r²SCAN gives ScCoB2 [Cmcm] a bulk modulus of 214 GPa. r²SCAN gives Be3V2O8 [C2] a bulk modulus of 123 GPa. r²SCAN predicts that KZn4ScO6 [R-3m] has a bulk modulus of 131 GPa. r²SCAN predicts that Ta2ReAu3 [P4/mmm] has a bulk modulus of 206 GPa. r2SCAN+rVV10 gives PbSn3O8 [Immm] a bulk modulus of 196 GPa. r2SCAN+rVV10 gives SnBi [Fm-3m] a bulk modulus of 55 GPa. r²SCAN gives Hf2TiSnB4 [P-6m2] a bulk modulus of 193 GPa. r²SCAN gives AgAu2Ge2Si3P6 [I-42m] a bulk modulus of 89 GPa. r²SCAN predicts that Ga13O6Se9 [C2] has a bulk modulus of 30 GPa. r²SCAN gives Zn2AuInSn2Te8 [P-4] a bulk modulus of 28 GPa. r²SCAN gives Li2Y2MgHfZr3N8 [P1] a bulk modulus of 143 GPa. r2SCAN+rVV10 predicts that CsGaCl3 [Fm-3m] has a bulk modulus of 26 GPa. r²SCAN gives Hf2Zr2CuHg [P4/mmm] a bulk modulus of 113 GPa. r²SCAN gives HoScS3 [Pnma] a bulk modulus of 82 GPa. r²SCAN gives AlGePN4 [I212121] a bulk modulus of 228 GPa. r²SCAN predicts that Sc14Ni3Ga3 [P42/nmc] has a bulk modulus of 76 GPa. r2SCAN+U predicts that KCoMn2O6 [P-31m] has a bulk modulus of 72 GPa. PBEsol predicts that MnCoGe [Pnma] has a bulk modulus of 164 GPa. PBEsol predicts that LuNiZnGe2 [I-4m2] has a bulk modulus of 116 GPa. r²SCAN gives Mg4Zr3N7 [R3] a bulk modulus of 185 GPa. r²SCAN predicts that Si3N4 [P63/m] has a bulk modulus of 183 GPa. As measured, Si3N4 (cubic spinel (gamma), Fd-3m) has a bulk modulus of 290 GPa (powder). r2SCAN+rVV10 predicts that orthorhombic AgInS2 has a bulk modulus of 62 GPa. When AgInS2 (chalcopyrite, I-42d) is measured, the bulk modulus is 54.1 GPa. r2SCAN+rVV10 predicts that GeBr4 [P-43m] has a bulk modulus of 5 GPa. r2SCAN+rVV10 predicts that SnAs [C2/m] has a bulk modulus of 34 GPa. r²SCAN predicts that Th11Fe12C18 [I-43m] has a bulk modulus of 157 GPa. r²SCAN gives GaZr2SbO8 [Immm] a bulk modulus of 211 GPa. r²SCAN predicts that Ta2Tc5Ge2 [P3m1] has a bulk modulus of 264 GPa. r2SCAN+U predicts that GaB4O6N [F-43m] (ISPIN = 1) has a bulk modulus of 275 GPa. r2SCAN+rVV10 gives La4Se3S [Pm-3m] a bulk modulus of 78 GPa. r²SCAN gives Li2MgNb4O8 [P2/m] a bulk modulus of 170 GPa. PBEsol predicts that coesite (SiO2) has a bulk modulus of 93 GPa. Experiment gives SiO2 (C2/c) a bulk modulus of 103 GPa (coesite-I (monoclinic), single crystal, single-crystal XRD in diamond anvil cell). r²SCAN predicts that RuVO4 [I41md] has a bulk modulus of 241 GPa.